DFT results

rubidium tetrachloromanganate(II) (Rb2MnCl4) (I4/mmm, tetragonal); r²SCAN; energy of formation -2.03 eV per atom
Al5TiRh4 (P4/mmm, tetragonal), using the Rh4CuAl5 cell parameters; HSE06; density of states within about 0.2 eV of the Fermi level 0.194 states/eV per atom
Sr3PbTe4 (Pmmm); PBEsol; volume 35.5 Å³ per atom
GeSi3 (P-4m2), at 6 GPa; GW (G0W0@PBE); calculated band gap 0.69 eV
Rh3PdPt2O6 (C2/m); r²SCAN; energy of formation -0.72 eV per atom
RbCs2P (Fm-3m); TPSS; calculated band gap 0.64 eV
In2YNaCl6 (R3, rhombohedral); SevenNet-0 (machine-learned potential); energy of formation -1.72 eV per atom
gamma''-NbNi3 (I4/mmm); PET-OMat-S (machine-learned potential); lowest optical phonon at the zone centre (negative if imaginary) 172.7 cm⁻¹
InCu3Au2 (P-6m2, hexagonal); r²SCAN; density 12.24 g/cm³; mean distance to the nearest neighbour 2.619 Å; lattice constant a 2.874 Å; lattice constant c 13.27 Å; mean distance from the Cu site to its 12 nearest neighbours 2.714 Å
dipotassium tungstate (K2WO4) (I-42m, tetragonal); MACE-MPA-0 (machine-learned potential); elastic constant C44 2.99 GPa; Poisson's ratio (Hill average) 0.432; longitudinal speed of sound in a polycrystal 2.907 km/s; transverse speed of sound in a polycrystal 1.004 km/s; elastic Debye temperature 113.9 K
Ni4CdSc (F-43m, cubic), [001] axis strained by +2%, remaining dimensions unchanged; MACE-MPA-0 (machine-learned potential) (remark: without LO-TO splitting); top optical phonon 266 cm⁻¹
B1 aluminum nitride, (001) plane strained biaxially by -2.4%; HSE06+BSE; refractive index at 589 nm with excitons 2.351 [experiment: unstrained AlN (wurtzite, P63mc): refractive index 2.15 (300 K, infrared)]
ordered Ba0.25Sr0.5Ca0.25Se (Cmmm, orthorhombic); r²SCAN (remark: without LO-TO splitting); top optical phonon 197 cm⁻¹
beryllium sulfide (BeS) (P4/nmm, tetragonal); rev-vdW-DF2; volume 15.8 Å³ per atom
elpasolite-type AlNaCs2F6, (001) plane strained biaxially by -2%; LDA; volume 14.6 Å³ per atom [experiment: unstrained AlNaCs2F6 (R-3m): volume 16.46 Å³/atom (diffraction)]
Al2Pt4TiSc (P4/mmm, tetragonal), using the ScTiNi4Al2 cell parameters; WC; calculated band gap 0.00 eV
In2ScN3 (P-3m1, trigonal); PBEsol; mean electron mass 0.16 electron masses
ZnIrBa2O6 (Fm-3m, cubic), (001) plane strained biaxially by -1%; HSE06 (remark: not the ground state); calculated band gap 1.49 eV
ordered Cs0.5K0.5NaTe (P4mm, tetragonal), (110) plane strained biaxially by -1.2%; HSE06; lowest optical phonon at the zone centre (negative if imaginary) 49.57 cm⁻¹
r-boron nitride (R3m, rhombohedral), uniaxial strain ∥ [11-20]: +1%; r2SCAN+rVV10; energy relative to the unstrained cell 2.302 meV/atom; uniaxial stress, positive in tension 8.681 GPa
ordered Cd0.5Hg0.25Zn0.25S (P-4m2, tetragonal); LDA; bulk modulus 72 GPa
ordered Mg0.5Cd0.5Se (P-4m2, tetragonal), (100) plane strained biaxially by +0.75%; r²SCAN; volume 27.8 Å³ per atom
RbK3S2 (P-4m2), on the lattice of CsK3S2; LDA; calculated band gap 1.81 eV
VMg2I6 (P-31m, trigonal); PBEsol+DMFT; largest lasting moment of a d shell in the paramagnet 3.014 μB; largest instantaneous moment of a d shell 3.102 μB
ordered In0.8Al0.2Sb (I-4m2, tetragonal); PET-OMat-S (machine-learned potential); lowest optical phonon at the zone centre (negative if imaginary) 32.68 cm⁻¹; mean lattice thermal conductivity at 300 K 7.867 W/(m K); lattice thermal conductivity across the c axis at 300 K 8.731 W/(m K); mean lattice thermal conductivity at 300 K with a single isotope of each element 7.898 W/(m K)
CdPbSSe (R3m, rhombohedral); HSE06; calculated smallest direct gap 1.504 eV
Cs2TeBr4I2 (I4/mmm, tetragonal); r2SCAN+rVV10; hole mass (harmonic mean over directions) 0.994 m_e
Zn2AgMg (P4/mmm, tetragonal), using the MgPdZn2 cell parameters; r²SCAN; resistivity times mean free path, ρλ (along c) 9.035 10⁻¹⁶ Ω m²
HfK2TeO6 (Fm-3m, cubic); r²SCAN; energy of formation -2.28 eV per atom
La2SSe2 (Immm, orthorhombic); r²SCAN; calculated band gap 1.98 eV
Y2CN2O2 (P-3m1, trigonal); PBEsol (remark: doubtful: two programs disagree under PBEsol); lattice thermal conductivity along the c axis at 300 K 6.807 W/(m K)
ordered InAs0.5Sb0.5 (R-3m, rhombohedral); HSE06; calculated band gap 0.00 eV [experiment: InAs0.5Sb0.5 (alloy, zinc blende, F-43m): band gap 0.11 eV (film, 5 K, magneto-infrared transmission)]